Computed values

1. Ge3N4 (I-43d): DFT-PBE formation enthalpy 0.0 eV atom⁻¹; vs lab value: Ge3N4 (phase not stated): formation enthalpy = -15.1 kcal/mol (298 K)
2. CaPbTi2O6 (P4/mmm, No. 123): DFT-PBEsol computed energy gap 1.9 eV
3. Na2MnCl4 (Pbam, No. 55): DFT-PBE lattice constant a 6.967 Å, lattice parameter b 12.05 Å, cell parameter along the c axis 3.872 Å, ρ 2.480 g/cm³, average nearest-neighbor distance 2.621 Å, shortest Mn nearest-neighbour distance 2.498 Å; vs lab value: a = 6.93, b = 11.86, c = 3.86 Å (diffraction, on the paper's own axes), density = 2.53 g/cm³ (Sr2PbO4 type, single crystal, flotation in toluene)
4. Zr4AlSiC2 (Pm), at 20 GPa: DFT-PBEsol D(E) averaged from about 0.2 eV below to about 0.2 eV above EF 0.281 states/eV per atom
5. NbMoN2 (R-3m): DFT-PBE cell volume per atom 10 Å3/atom
6. ordered Ge0.375Si0.625 (Amm2, No. 38), +1.5% biaxial strain in the (001) plane: CHGNet 0.3.0 (machine-learned potential) lowest optical phonon frequency at Γ (imaginary shown as negative) 50.32 cm^-1
7. AgAlAs2P2 (C2), at 0.5 GPa: DFT-PBEsol (remark: doubtful) εs 18
8. cotunnite-type CaH2 (Pnma), -0.8% biaxial strain in the (010) plane: PBE+D3(BJ) cell volume per atom 11 Å3/atom; vs lab value: unstrained CaH2 (Pnma): volume = 12.23 Å³/atom (293 K, diffraction)
9. Al2Se2ClBr (Pmm2): PBE+D3(BJ) lowest optical phonon frequency at Γ (imaginary shown as negative) 64.57 cm^-1, direction-averaged optical dielectric constant 5.620, polarization-averaged long-wavelength refractive index 2.371
10. LiAg2Ga (Fm-3m, No. 225), on the lattice of LiAg2Al: DFT-PBEsol D(E) averaged from about 0.2 eV below to about 0.2 eV above EF 0.266 states/eV per atom, Fermi-surface average of vF 12.36 10⁵ m/s, shear modulus (VRH average) 31.79 GPa, Young's modulus (Voigt–Reuss–Hill average) 84.88 GPa, elastic modulus C11 101.9 GPa, elastic modulus C12 77.79 GPa
11. SrSi2 (R-3m): DFT (LDA) lowest optical phonon frequency at Γ (imaginary shown as negative) 96.09 cm^-1
12. Zn2SnSiO6 (R3, No. 146), +2.4% biaxial strain in the (0001) plane, other dimensions held: DFT-PBE harmonic mean of the directional hole effective masses 3.142 m_0, strain energy 14.40 meV atom⁻¹, half-trace of the in-plane stress tensor (compression negative) 8.593 GPa